r2SCAN meta-GGA run on CaGeS2 (space group Pmn21) finished: non-SOC r2SCAN band gap = 1.30 eV
r2SCAN meta-GGA run on CuGaIBr3 (space group P1) finished: non-SOC r2SCAN band gap = 2.13 eV
r2SCAN meta-GGA run on SbI2F6 (space group P-1) finished: non-SOC r2SCAN band gap = 0.58 eV
r2SCAN meta-GGA run on Fr2NaTlI6 (space group Fm-3m) finished: non-SOC r2SCAN band gap = 0.19 eV
r2SCAN meta-GGA run on Na2HPO4·H2O (space group P-1) finished: non-SOC r2SCAN band gap = 5.70 eV
r2SCAN meta-GGA run on monoclinic C2H8N10O4 (space group P2_1/c, #14) finished: non-SOC r2SCAN band gap = 3.84 eV
r2SCAN meta-GGA run on triclinic ZnSb2F12 (space group P-1, #2) finished: non-SOC r2SCAN band gap = 5.06 eV
r2SCAN meta-GGA run on BaAl4O7 (space group Pnma) finished: non-SOC r2SCAN band gap = 4.48 eV
r2SCAN meta-GGA run on monoclinic Lu2Ti2O7 (space group P2_1, #4) finished: non-SOC r2SCAN band gap = 3.45 eV
r2SCAN meta-GGA run on tetragonal ordered MgSe0.5S0.5 (space group I-42d, #122) finished: non-SOC r2SCAN band gap = 3.64 eV
r2SCAN meta-GGA run on tetragonal KIn4Br5 (space group I4/m, #87) finished: non-SOC r2SCAN band gap = 1.86 eV
r2SCAN meta-GGA run on monoclinic C4H8BF4LiO (space group P2_1/c, #14) finished: non-SOC r2SCAN band gap = 6.38 eV
r2SCAN meta-GGA run on monoclinic ThZrF8 (space group P2_1/c, #14) finished: non-SOC r2SCAN band gap = 6.64 eV
r2SCAN meta-GGA run on orthorhombic BaHgSiS4 (space group Ama2, #40) finished: non-SOC r2SCAN band gap = 2.54 eV
r2SCAN meta-GGA run on monoclinic Cs3K2InCl6 (space group C2/m, #12) finished: non-SOC r2SCAN band gap = 3.55 eV
r2SCAN meta-GGA run on cubic Rb2SiF6 (space group Fm-3m, #225) finished: non-SOC r2SCAN band gap = 8.28 eV
r2SCAN meta-GGA run on monoclinic NaLiSiAs2 (space group C2/m, #12) finished: non-SOC r2SCAN band gap = 0.28 eV
r2SCAN meta-GGA run on orthorhombic Na3MoO3N (space group Pmn2_1, #31) finished: non-SOC r2SCAN band gap = 4.16 eV
r2SCAN meta-GGA run on Rb2AuNpO6 (space group I4/mmm) finished: non-SOC r2SCAN band gap = 0.78 eV
r2SCAN meta-GGA run on monoclinic BaSrH2F6 (space group C2/c, #15) finished: non-SOC r2SCAN band gap = 7.82 eV
r2SCAN meta-GGA run on orthorhombic Rb3ScSb2 (space group Ibam, #72) finished: non-SOC r2SCAN band gap = 1.19 eV
r2SCAN meta-GGA run on tetragonal Tl2PtBrCl5 (space group I4mm, #107) finished: non-SOC r2SCAN band gap = 1.56 eV
r2SCAN meta-GGA run on hexagonal RbCaP3O9 (space group P-6c2, #188) finished: non-SOC r2SCAN band gap = 5.80 eV
r2SCAN meta-GGA run on monoclinic CsLiYBr5 (space group C2/c, #15) finished: non-SOC r2SCAN band gap = 4.45 eV
r2SCAN meta-GGA run on monoclinic Na2LiTlF6 (space group P2_1/c, #14) finished: non-SOC r2SCAN band gap = 4.19 eV
r2SCAN meta-GGA run on LiGa4I5 (space group I4) finished: non-SOC r2SCAN band gap = 1.94 eV
r2SCAN meta-GGA run on rhombohedral Cu2HfBr6 (space group R-3, #148) finished: non-SOC r2SCAN band gap = 1.76 eV
r2SCAN meta-GGA run on hexagonal BaAl(BO3)F2 (space group P6_3/m, #176) finished: non-SOC r2SCAN band gap = 7.21 eV; vs experiment: BaAl(BO3)F2 (P-62c): optical gap 7.52 eV (UV absorption edge)
r2SCAN meta-GGA run on rhombohedral NbHTeS (space group R3m, #160) finished: non-SOC r2SCAN band gap = 1.30 eV
r2SCAN meta-GGA run on orthorhombic Sr3GaN3 (space group Pnma, #62) finished: non-SOC r2SCAN band gap = 1.48 eV
r2SCAN meta-GGA run on orthorhombic Ge4Se9 (space group Pca2_1, #29) finished: non-SOC r2SCAN band gap = 1.70 eV
r2SCAN meta-GGA run on monoclinic LiPb2BrCl4 (space group C2/m, #12) finished: non-SOC r2SCAN band gap = 3.59 eV